Calculated properties

Task: estimate the DFT-PBEsol result for HfZnO3 (R3c).
Answer: calculated smallest direct gap 3.547 eV

Q: What does DFT-PBEsol give for TiGe3O8 (Immm)?
A: The calculated smallest direct gap is 1.653 eV.

Q: What does DFT-PBE give for SnGeO4 (P2/c)?
A: The calculated smallest direct gap is 1.220 eV.

Q: What does DFT-HSE06 give for perovskite-type NbRbO3 (Amm2) ((001) biaxial strain, ε∥ = -4.5%, ε⊥ = 0)?
A: The calculated smallest direct gap is 4.023 eV.

Experimentally, FePSe3 (R-3) has an optical gap of 1.3 eV (at an unstated temperature, on a bulk crystal).
Task: estimate the DFT-r2SCAN result for FePSe3 (R-3).
Answer: calculated smallest direct gap 0.627 eV

Task: estimate the DFT-HSE06 result for Pb2HfSnO6 (I4mm) (on the lattice of Pb2HfTiO6).
Answer: calculated smallest direct gap 3.930 eV

Task: estimate the HSE06@PBE result for Zn2HfO4 (Fd-3m).
Answer: calculated smallest direct gap 4.288 eV

Q: What does DFT (LDA) give for AlGaScY2N5 (Cm) (uniaxially strained by -0.75% along [100])?
A: The calculated smallest direct gap is 1.421 eV.

Experimentally, unstrained SnO2 (P42/mnm) has a band gap of 3.6 eV (bulk).
Q: What does HSE06@PBE give for rutile SnO2 ((001) biaxial strain, ε∥ = +3%, ε⊥ = 0)?
A: The calculated smallest direct gap is 2.191 eV.

As measured, HgCd4Te5 (alloy, F-43m) has a band gap of 1.05 eV (300 K, optical transmission).
Q: What does SCAN give for HgCd4Te5 (Imm2)?
A: The calculated smallest direct gap is 0.478 eV.

Q: What does DFT (LDA) give for zinc-blende SiGe (F-43m) (+2% uniaxial strain along [111])?
A: The calculated smallest direct gap is 1.121 eV.

Experiment gives unstrained CdTe (zinc blende, F-43m) a band gap of 1.47 eV (298 K).
Q: What does WC give for CdTe (uniaxially strained by -0.5% along [111])?
A: The calculated smallest direct gap is 0.596 eV.

Q: What does BLYP give for ZnBa2TeO6 (Fm-3m) (ε_biax = +1% in the (001) plane)?
A: The calculated smallest direct gap is 0.650 eV.

Task: estimate the HSE06@PBE result for Li6S2ClI (P4/mmm).
Answer: calculated smallest direct gap 4.665 eV

Task: estimate the HSE06@PBE result for Sn2PtS5Se (P3m1) (-1% uniaxial strain along [0001]).
Answer: calculated smallest direct gap 2.022 eV

Q: What does GFN1-xTB (tight binding) give for W2Mo2S7Se (Pm) (-1% biaxial strain in the (001) plane) (remark: doubtful: it relaxed to a cell whose proportions differ from the given one's by over 8%)?
A: The calculated smallest direct gap is 1.593 eV.

Q: What does DFT-HSE06 give for PbSb2O6 (R3)?
A: The calculated smallest direct gap is 2.604 eV.

Task: estimate the DFT-r2SCAN result for HfZrO4 (P-4m2) (-3% uniaxial strain along [001], other dimensions held).
Answer: calculated smallest direct gap 4.521 eV

Q: What does DFT-PBE give for YAgCs2Cl6 (Fm-3m) (uniaxially strained by +4.5% along [001])?
A: The calculated smallest direct gap is 3.939 eV.

Q: What does DFT-PBEsol give for Cd10SSe8Te (Cm)?
A: The calculated smallest direct gap is 0.291 eV.

Task: estimate the LAK result for SnCsClI2 (Pmmm) (-1.5% [010] uniaxial strain, lateral dimensions fixed).
Answer: calculated smallest direct gap 2.108 eV

Task: estimate the PBE0 result for CuCo4AlSe8 (F-43m) (-1.5% uniaxial strain along [111]).
Answer: calculated smallest direct gap 2.333 eV

Q: What does PBEsol+D3 give for In4Se3S (Cm)?
A: The calculated smallest direct gap is 0.435 eV.

Task: estimate the revTPSS result for In2Ga3YN6 (P3m1).
Answer: calculated smallest direct gap 0.475 eV